Computed values

When InCd₂Sr [I4/mcm] (wavelength: 532, thickness: 10) is calculated with DFT-r2SCAN, the b* is 2, the C* is 2, the α_sol (flat surface) is 22 %, the visible light transmission (VLT) at 10 nm film thickness is 33 %, the hyperbolic bandwidth is 0.00 eV and the reflectance difference between polarizations at 532 nm is 9 points. When PtLi₂P₂ [P2₁/c] is calculated with DFT-r2SCAN, the crystal density is 5.99 g/cm³, the energy of cohesion is 3.98 eV per atom and the DOS at the Fermi level is 0.014 per eV per atom. When MoB₂O₆ [Cm] is calculated with r2SCAN+rVV10, the V/N is 15 Å³ per atom. We ran DFT (LDA) on LuCu3(BO3)2 [R-3] (compare: mixture) and found that its DFT-LDA atomic volume is 10.47 Å³ per atom and its E_f (LDA) is -2.028 eV per atom. When celestine (SrSO₄) is calculated with DFT-r2SCAN (remark: without LO-TO splitting), the highest-frequency Γ mode without LO–TO splitting is 1244 cm⁻¹. Experimentally, it has a highest zone-centre phonon of 1190 cm⁻¹ (295 K, Raman spectroscopy). When SnZrS₄ [P3̄m1] is calculated with r2SCAN+rVV10, the crystal density is 4.09 g/cm³, the ΔE vs. competing phases is 0 meV per atom and the energy of cohesion is 4.78 eV per atom. When Ag3SbTe4 [I-42m] is calculated with DFT-r2SCAN, the formation energy per atom is -0.1 eV per atom. We ran DFT-r2SCAN on Ni₂BH [I4/mcm] and found that its V/N is 7 Å³ per atom. When Ag2ScInS4 [R-3m] is calculated with r2SCAN+rVV10, the m*_DOS,e is 0.71 m₀, the minimum directional electron effective mass is 0.26 m₀, the electron effective mass in the heaviest direction is 0.52 m₀, the vertical energy gap from the conduction band edge to the next band up is 0.93 eV, the hole DOS mass is 3.90 m₀ and the mh* along the lightest direction is 0.64 m₀. We ran DFT-r2SCAN on SrAg2H [P-6m2] and found that its V/N is 20 Å³ per atom. When K2(ClF4)(HF2) [C2/m] is calculated with DFT-HSE06, the calculated minimum direct energy gap is 6.09 eV, the crystal density is 2.17 g/cm³ and the ΔE vs. competing phases is 5 meV per atom. When CuYTe₂ [P3m1] is calculated with DFT-HSE06, the V/N is 29 Å³ per atom. When AlPt₇Ca₂P₃ [I4̄m2] is calculated with DFT-r2SCAN, the plasma energy ħω_p (r2SCAN) is 2.44 eV, the electrical resistivity of a square nanowire 8 nm wide at room temperature (r2SCAN) is 81.9 μΩ-cm, the phonon-limited resistivity at 77 K from the Ziman formula (r2SCAN) is 16.66 μΩ-cm, the phonon-limited temperature coefficient of resistivity α (r2SCAN, 300 K) is 0.357 % per K, the Drude relaxation time at room temperature (r2SCAN) is 9.5 fs and the ρ_max/ρ_min over crystal directions is 8.31. When YSbTe [P4/nmm] is calculated with DFT (LDA), the calculated Eg is 0.0 eV. We ran r2SCAN, Reuss's bound at 300 K on zircon-type LuPO4 [I41/amd] and found that its bulk modulus (Reuss bound) at room temperature calculated with r²SCAN is 151.7 GPa. As measured, it has a bulk modulus of 184 GPa (powder, high-pressure X-ray diffraction). When A15 AlMo₃ [Pm3̄n] is calculated with DFT-r2SCAN, the crystal density is 8.60 g/cm³, the ΔE vs. competing phases is -129 meV per atom and the DOS at the Fermi level is 0.43 per eV per atom. Measurements on it find a density of 8.2 g/cm³.